DFT results

compound  space group  system  method  remark  ω_max(Γ) [1/cm]  experiment
lutetium indium gallium nitride (LuIn₃GaN₅)  R3m  -  PET-OMat-S (machine-learned potential)  without LO-TO splitting  619  -
6H-SiC  P6₃mc  biaxial ε∥ = -1%, (101̄0) plane  DFT (PBEsol)  without LO-TO splitting  954  unstrained SiC (3C (zinc blende), F-43m): highest zone-centre phonon = 797.5 cm⁻¹ (292 K, FTIR reflectance)
ZrPd3  Pm-3m  -  optPBE-vdW  without LO-TO splitting  189  -
LaHTe₂  P2₁/m  -  DFT (PBEsol)  without LO-TO splitting  1983  -
magnesium zirconium silicide (MgZr₂Si)  P4/mmm  -  HSE06 hybrid DFT  without LO-TO splitting  328  -
SnGeS4  I-4  -  DFT-LDA  doubtful: it relaxed to a cell whose proportions differ from the given one's by over 8%; without LO-TO splitting  387  -
CdZn₂SSe₂  Cm  +2% uniaxial deformation along [100]  DFT (PBEsol)  without LO-TO splitting  292  -
CuAl₂PSe₂  I4̄m2  -  DFT (PBEsol)  without LO-TO splitting  431  -
L10 NiPt  P4/mmm  -  AM05  without LO-TO splitting  264  -
niobium iron nickel silicide (NbFeNiSi₂)  I4̄m2  in the ZrFeNiSi₂ lattice  MACE-MPA-0 (machine-learned potential)  without LO-TO splitting  429  -
barium indium phosphide (BaIn₂P₂)  R3̄m  -  DFT (PBEsol)  without LO-TO splitting  261  -
CaAgMgSi2  I-4m2  on the lattice of CaAgZnSi2  HISS  without LO-TO splitting  536  -
intermetallic Zr₈Pd  I4/mmm  in the Ta₈Pd lattice  r2SCAN meta-GGA  without LO-TO splitting  240  -
strontium titanium ruthenium oxide (Sr₂TiRuO₆)  I4/m  pressure: 20 GPa  DFT (PBEsol)  without LO-TO splitting  909  -
Cd4SSeTe2  P-42m  +6.75% shear strain between [001] and [100]  DFT (PBEsol)  without LO-TO splitting  242  -
lutetium zirconium nitride (Lu₃Zr₂N₄)  P3̄m1  -  DFT (PBEsol)  without LO-TO splitting  561  -
zirconium arsenide (Zr₂As)  I4/mmm  -1% uniaxial deformation along [001]  DFT (PBEsol)  without LO-TO splitting  278  -
Mg3ZnSeTe3  Cm  +0.75% biaxial strain in the (100) plane  r2SCAN meta-GGA  without LO-TO splitting  287  -
molybdenum arsenide (MoAs₂)  C2/m  biaxial ε∥ = -1.6%, (001) plane  PET-MAD-S 1.6 (machine-learned potential)  without LO-TO splitting  284  -
ordered Pb₂CdSe₁.₅Te₁.₅  Cm  -  DFT (PBEsol)  without LO-TO splitting  138  -
intermetallic TaTi₂Mo₅  I4/mmm  -  DFT (PBEsol)  without LO-TO splitting  283  -
rubidium potassium thallium iodide (Rb₂KTlI₄)  P2/m  -  r2SCAN meta-GGA  without LO-TO splitting  108  -
ScRhAu2  P4/mmm  +1.5% uniaxial strain along [110]  PET-MAD-S 1.6 (machine-learned potential)  without LO-TO splitting  219  -
indium gallium antimonide (InGa₂Sb₃)  C222₁  -  DFT (PBEsol)  without LO-TO splitting  213  -